DFT results

When ErSb (Fm-3m) is measured, the ordered moment is 7 μB (powder, for Er, neutron diffraction). DFT (LDA) predicts that NaCl-type erbium monoantimonide has a density of states within about 0.2 eV of the Fermi level of 8.393 states/eV per atom, a mean Fermi velocity of 0.428 10⁵ m/s, a spin polarisation near the Fermi level of -94.46 % and a largest spin moment on one atom of 2.520 μB.
Measurements on Cu (Fm-3m) find a shear modulus of 48.3 GPa (293 K, 99.9% purity), a Young's modulus of 125 GPa (fcc, 298 K), a C11 of 166.1 GPa (fcc, single crystal, 298 K) and a C12 of 122 GPa (fcc). DFT-PBE predicts that Cu (Fm-3m) has a density of states within about 0.2 eV of the Fermi level of 0.308 states/eV per atom, a mean Fermi velocity of 10.77 10⁵ m/s, a shear modulus (Hill average) of 51.20 GPa, a Young's modulus (Hill average) of 137.0 GPa, an elastic constant C11 of 176.4 GPa and an elastic constant C12 of 123.1 GPa.
DFT-PBEsol predicts that NbW2Si6 (Fmmm, No. 69) (uniaxially strained by -2% along [001]) has a density of states within about 0.2 eV of the Fermi level of 0.272 states/eV per atom, an energy relative to the unstrained cell of 7.996 meV/atom and a uniaxial stress, positive in tension of -9.281 GPa.
DFT-r2SCAN gives PbCuO2 (P4/mmm, No. 123) a density of states within about 0.2 eV of the Fermi level of 0.268 states/eV per atom and a mean Fermi velocity of 5.438 10⁵ m/s.
DFT-r2SCAN gives NbMoGe2Si2 (F222, No. 22) a density of states within about 0.2 eV of the Fermi level of 0.423 states/eV per atom.
DFT-PBEsol gives CdNiO2 (P3m1, No. 156) a density of states within about 0.2 eV of the Fermi level of 0.541 states/eV per atom, a mean Fermi velocity of 1.718 10⁵ m/s, a spin polarisation near the Fermi level of -84.77 % and a largest spin moment on one atom of 1.518 μB.
DFT-PBE gives Nb2CSi (Pmmn, No. 59) (under an applied pressure of 3 GPa) a density of states within about 0.2 eV of the Fermi level of 0.587 states/eV per atom.
revPBE predicts that AgCu3Pd2Sn2 (R3m, No. 160) has a density of states within about 0.2 eV of the Fermi level of 0.326 states/eV per atom.
As measured, GdN (Fm-3m) has an ordered moment of 7 μB (film, 79.4 nm, for Gd, SQUID saturation magnetisation). DFT-PBEsol gives gadolinium mononitride (GdN) (Fm-3m, No. 225) a density of states within about 0.2 eV of the Fermi level of 0.058 states/eV per atom, a spin polarisation near the Fermi level of 72.44 % and a largest spin moment on one atom of 6.810 μB.
DFT-PBE gives HfTiN2 (P-6m2) (-3% biaxial strain in the (11-20) plane) a density of states within about 0.2 eV of the Fermi level of 0.219 states/eV per atom.
DFT (LDA) predicts that Mn3Ni3SbP2 (P-6, No. 174) has a density of states within about 0.2 eV of the Fermi level of 0.821 states/eV per atom, a spin polarisation near the Fermi level of -22.29 % and a largest spin moment on one atom of 2.902 μB.
DFT-PBE predicts that indium monobismuthide (InBi) (P4/nmm, No. 129) (uniaxially strained by -1.2% along [001]) (remark: doubtful) has a density of states within about 0.2 eV of the Fermi level of 0.305 states/eV per atom.
WC gives PtCu2 (I4/mmm) a density of states within about 0.2 eV of the Fermi level of 0.389 states/eV per atom and a mean Fermi velocity of 7.626 10⁵ m/s.
DFT (LDA) gives rock-salt TiN (Fm-3m) a density of states within about 0.2 eV of the Fermi level of 0.389 states/eV per atom and a mean Fermi velocity of 7.542 10⁵ m/s.
DFT-r2SCAN predicts that InAu2Sn (F-43m, No. 216) (using the AgAu2Sn cell parameters) has a density of states within about 0.2 eV of the Fermi level of 0.443 states/eV per atom and a mean Fermi velocity of 11.77 10⁵ m/s.
DFT-PBEsol predicts that Co3Ag (Pmmm, No. 47) (-3% biaxial strain parallel to (001)) has a density of states within about 0.2 eV of the Fermi level of 1.103 states/eV per atom, a mean Fermi velocity of 2.600 10⁵ m/s, a spin polarisation near the Fermi level of -72.69 %, a largest spin moment on one atom of 1.651 μB and a mean in-plane stress, positive in tension of -7.496 GPa.